Calculated properties

## Co₃NiGeSi₃ (Pm)
PET-OMat-S (machine-learned potential) results
θD^el: 496.7 K

## demicheleite-(I) (BiSI) (Pnma), (010) face, 8.4 Å film
LAK results
remark: doubtful: it includes the strain energy of another functional's geometry
surface formation energy: 0.24 J m⁻²

## HfWN₂ (112̄0) (P6̄m2), 4.4 Å film
GGA-PBE results
surface formation energy: 2.47 J m⁻²

## CoNiGeSi (Pmc21), (010) surface, 5.8 Å film
r²SCAN results
electronic density of states near the Fermi level (within about 0.2 eV): 0.363 states/eV per atom

## hexagonal GaP
HSE06@PBE results
calculated band-gap energy: 2.02 eV
experimental value: GaP (P63mc): band gap = 2.19 eV (nanostructure, film, 10 K, photoluminescence excitation)

## TiTaGe₂Si₂ (100) (C2), 6.4 Å film
GGA-PBEsol results
work function Φ: 4.31 eV

## GeP (C2/m), aluminum-on-germanium substitution (Al(Ge)) (site 3 of 3), 1 in 18
PBE+D3(BJ) results
lattice parameter a: 14.45 angstrom
lattice constant b: 3.669 angstrom
c lattice constant: 9.045 angstrom
avg. dopant–NN distance (4 neighbors): 2.400 angstrom
relative variation of the volume per atom: 0.141 %

## TiSiO₄ (110) (Imm2), 9.7 Å film
HSE06 results
calculated band-gap energy: 1.98 eV

## alpha-quartz SiO2 (P3221), (0001) surface, 10.9 Å film
PBEsol+D3 results
remark: doubtful: it includes the strain energy of another functional's geometry
surface formation energy: 2.44 J m⁻²
experimental value: SiO2 (quartz, P3121): mean surface energy = 0.78 J/m² (powder)

## Sb4As2PNF2 (Cm)
PET-MAD-S 1.6 (machine-learned potential) results
bulk modulus K: 18 GPa

## BiSbS₃ (R3m), 2D sheet, 2 layers
HSE06@PBE results
remark: doubtful
CBM depth below vacuum: 5.01 eV

## ZrO₂ (100) (P4₂/nmc), 9.0 Å film
r²SCAN results
surface formation energy: 1.63 J m⁻²
experimental value: ZrO2 (tetragonal, P42/nmc): mean surface energy = 0.9 J/m² (powder, nanostructure, surface enthalpy, nanocrystalline, area from XRD crystallite size, oxide melt solution calorimetry)

## MnP-type PdSi (001) (Pnma), 6.1 Å film
GGA-PBEsol results
avg. NN distance rNN: 2.409 angstrom
slab thickness between the outermost nuclei: 4.886 angstrom
min. internuclear distance: 2.403 angstrom

## ZnBi₂SnO₆ (R3), arsenic-on-bismuth substitution (As(Bi)) (site 2 of 2), 1 in 8
GGA-PBEsol results
substitution energy: 0.60 eV

## CaF2-type NiSi₂
GGA-PBEsol results
electronic density of states near the Fermi level (within about 0.4 eV): 0.288 states/eV per atom

## GeBi₂Te₄, 2D sheet, under +3% of biaxial strain in its plane
GGA-PBE results
lattice parameter a: 4.467 angstrom
thickness excluding van der Waals radii: 11.02 angstrom

## L12 LaPb₃ (Pm3̄m)
r²SCAN results
lattice parameter a: 4.948 angstrom
mass per unit volume: 10.42 g/cm³
avg. NN distance rNN: 3.499 angstrom
mean separation ⟨d⟩ between lead and its 12 closest neighbors: 3.499 angstrom
experimental value: a = 4.89 Å (L1_2)

## In₂GaAlP₄ (010) (Cm), 8.0 Å film
GGA-PBEsol results
CBM depth below vacuum: 3.86 eV

## Mo4SeTe7 (P3m1), I substituting for Te (site 3 of 7), 1 in 21
rev-vdW-DF2 results
substitution energy: 0.63 eV

## Ti₂Ga (P6₃/mmc), indium-on-gallium substitution (In(Ga)), 1 in 12
LDA results
substitution energy: 1.01 eV

## Heusler Co₂FeSi (110), 3.9 Å film
r²SCAN results
work function Φ: 4.62 eV

## Ga₅BP₆ (P3m1), neutral gallium antisite on the phosphorus site (Ga(P)) (site 3 of 6), 36-atom cell, from the pure elements
GGA-PBEsol results
remark: doubtful
ΔEf: 2.34 eV

## ZrTiSiGe (P2₁/m)
GGA-PBEsol results
volume: 16.4 Å^3/atom

## RhPtO₄ (Cmmm), indium-on-rhodium substitution (In(Rh)), 1 in 4
optB88-vdW results
substitution energy: -0.80 eV

## HfSnSe₃S (P1)
GGA-PBE results
volume: 23.7 Å^3/atom

## BaSrHfTiO₆ (F4̄3m)
GGA-PBE results
mass per unit volume: 6.729 g/cm³
avg. NN distance rNN: 2.176 angstrom
lattice parameter a: 8.145 angstrom
mean separation ⟨d⟩ between titanium and its 6 closest neighbors: 1.988 angstrom
mean separation ⟨d⟩ between hafnium and its 6 closest neighbors: 2.084 angstrom

## SnGeBi4Te8 (C2/m)
PBE0@PBE results
calculated band-gap energy: 1.18 eV

## PtCoO2 (R-3m), (11-20) surface, 8.4 Å film
GGA-PBEsol results
work function Φ: 4.74 eV

## SbGaSe₂Te (R3m)
PBE+D3(BJ) results
volume: 25.1 Å^3/atom

## GaAl₅P₃As₃ (P3m1), sulfur-on-phosphorus substitution (S(P)) (site 1 of 3), 1 in 9
B3LYP results
calculated largest spacing between adjacent energy levels near the Fermi level: 1.746 eV
calculated energy separation between the highest filled and lowest empty states: 0.000 eV

## Si3GeC2 (C2)
GGA-PBE results
remark: doubtful: it includes the strain energy of another functional's geometry
SiGe–SiC mixing energy (Imm2 endmembers as reference): 70.30 meV per atom

## NbWS₃Se (P3m1), tantalum-on-tungsten substitution (Ta(W)), 1 in 4
rev-vdW-DF2 results
remark: doubtful: it includes the strain energy of another functional's geometry
substitution energy: -0.78 eV